DFT results

daubréelite (Cr2FeS4) by B3LYP → ΔEf -1.04 eV atom⁻¹ [measured: formation enthalpy = -488 kJ/mol (at 298 K, by galvanic cell measurements)]
marcasite-type OsSb2 by r2SCAN0 → ΔEf -0.24 eV atom⁻¹ [measured: formation enthalpy = -22.2 kJ/mol, or -0.0767 eV/atom (powder, high-temperature direct synthesis calorimetry)]
MgB4 (Pnma) by HSE06+D3 → ΔEf -0.18 eV atom⁻¹ [measured: formation enthalpy = -105.02 kJ/mol (powder, 298.15 K, equilibrium pressure)]
monoclinic CdCuO6Se2 (P21/c) by BLYP (remark: it relaxed far from the starting structure) → ΔEf -0.84 eV atom⁻¹
tetragonal I4Te (I41/amd) by LAK → ΔEf -0.10 eV atom⁻¹ [measured: I4Te (phase not stated): formation enthalpy = -42.16 kJ/mol (298.15 K, e.m.f.)]
YAu3 (Pmmn) by BEEF-vdW, with its ensemble's spread → ΔEf -0.72 eV atom⁻¹
B1 AsGd by BLYP → ΔEf -1.55 eV atom⁻¹ [measured: formation enthalpy = -74.4 kcal/mol (NaCl structure)]
Cd3As2 (I41/acd) by MACE-MPA-0 (a learned potential that was trained on PBE), at its own relaxed structure and not DFT's → ΔEf -0.10 eV atom⁻¹ [measured: formation enthalpy = -10 kcal/mol (298 K)]